Calculations on Zn at the Au position (Zn$_\text{Au}$) (next to 4 Au, 4 Mo and 4 Pt) in Mo$_{2}$Pt$_{3}$Au$_{3}$ (P4mm) (16.7% Zn-doped) with DFT (PBE) yield a cell length a of 3.963 Å, a c-axis lattice parameter of 8.304 Å, an average of the 12 shortest interatomic distances from the doping site of 2.852 Å and a volume change per atom of -1.029 %.
With r2SCAN+D3(BJ), we obtain for Sn2SSe2Te (Pm) a volume per atom of 27.3 Å³/atom.
Calculations on the (110) surface plane of zinc-blende aluminium phosphide (F$\bar{4}$3m) (7.7 Å thin film) with DFT (PBE) yield an EA of 4.25 eV.
With PW91, we obtain for In$_{2}$SeS (Pmn2$_{1}$) a theoretical width of the largest electronic gap close to E$_{F}$ of 0.560 eV and a theoretical energy of the lowest unoccupied state relative to the highest occupied state of 0.560 eV.
With SevenNet-0+D3(BJ) (machine-learned potential), we obtain for a sheet of W$_{2}$MoS$_{3}$Se$_{3}$ (Cm) (2-layer) a cleavage energy E$_{cl}$ of 0.53 J/m².
Calculations on Cs$_{2}$PdPt$_{2}$S$_{4}$ (C2/m) with DFT (PBEsol) (remark: doubtful) yield a hole effective mass (harmonic mean over directions) of 2.246 mₑ.
With optB88-vdW, we obtain for a sheet of W2Mo2STe7 (Pm) (1 layer) (remark: doubtful) an E$_{vac}$ − E$_{F}$ of 4.48 eV.
With DFT (PBE), we obtain for a sheet of 1T-CrTe2 (P-3m1) (2 layers) an electronic DOS in a window of about ±0.2 eV centered on the Fermi energy of 0.621 states/eV per atom, a spin polarization near the Fermi level of 47.27 % and a maximum local spin moment of 2.782 μ_B.
With DFT (PBE), we obtain for the (001) surface plane of CuS$_{2}$ (copper disulfide) (Pa$\bar{3}$) (8.7 Å thin film) a surface energy per unit area of 0.19 J/m².
Calculations on the (110) surface plane of L10 CuNi (P4/mmm) (12.2 Å thin film) with r2SCAN meta-GGA yield an E$_{vac}$ − E$_{F}$ of 4.90 eV.
Calculations on the (111) surface of L12 Fe3Ga (Pm-3m) (4.2 Å film) with DFT (PBE) yield an electronic DOS in a window of about ±0.2 eV centered on the Fermi energy of 1.114 states/eV per atom, a spin polarization near the Fermi level of -72.50 % and a maximum local spin moment of 2.536 μ_B.
With DFT (PBE), we obtain for GaInO$_{3}$ (Cm) a volume per atom of 12.5 Å³/atom. Measurements on GaInO3 (P63/mmc) find a volume of 11.42 Å³/atom (diffraction).